compound; symmetry; system; theory; remark; ΔHf [eV atom⁻¹]; expt.
ordered GaTe₀.₅Se₀.₅; Cm; two-dimensional structure, 1 layer; PET-OMat-S (machine-learned potential); doubtful: it includes the strain energy of another functional's geometry; -0.41; -
Hf₄Zr₆AlVN₁₂; C2; -; DFT-r2SCAN; doubtful: it includes the strain energy of another functional's geometry; -1.77; -
In₄P₂AsSb; R3m; -; SevenNet-0 (machine-learned potential); -; -0.17; -
beta-SnF2; P212121; -; DFT-PBEsol; -; -2.24; SnF2 (C2/c): formation enthalpy = -672.1 kJ/mol (at 298 K, by solution calorimetry)
YScTa2O8; P1; -; DFT (LDA); doubtful: it includes the strain energy of another functional's geometry; -3.58; -
vanadium nickel silicide (V₆Ni₁₆Si₇); Fm3̄m; -; optB86b-vdW; doubtful: it includes the strain energy of another functional's geometry; -0.46; -
Mn-Ni-Zn compound Mn₂NiZn; P4/mmm; -; DFT-PBEsol; -; 0.07; -
Sr₃Zn₆Sb₅As; P31m; -; PW91; -; -0.50; -
PdPBr; P2₁2₁2₁; -; PET-OMAD-S (machine-learned potential); -; -0.21; -
indium gallium aluminum nitride (In₄GaAlN₆); Cm; -; MACE-MPA-0 (machine-learned potential); -; -0.30; -
barium aluminum titanium oxide (BaAl₂TiO₆); R3̄; -; DFT-PBE; -; -3.00; -
ordered ThSi₀.₅Ge₀.₅; Pmc2₁; -; DFT-r2SCAN; -; -0.76; -
Ta4Nb4SiCN4; C222; -; DFT-PBEsol; -; -0.70; -
Ag₈OF₃; P3̄m1; -; DFT-PBEsol; -; -0.52; -
ordered InSe₀.₅S₀.₅; P3̄m1; -; PBE+D3; -; -0.59; -
TiV2C3; Immm; -; PET-MAD-S 1.6 (machine-learned potential); -; -0.74; -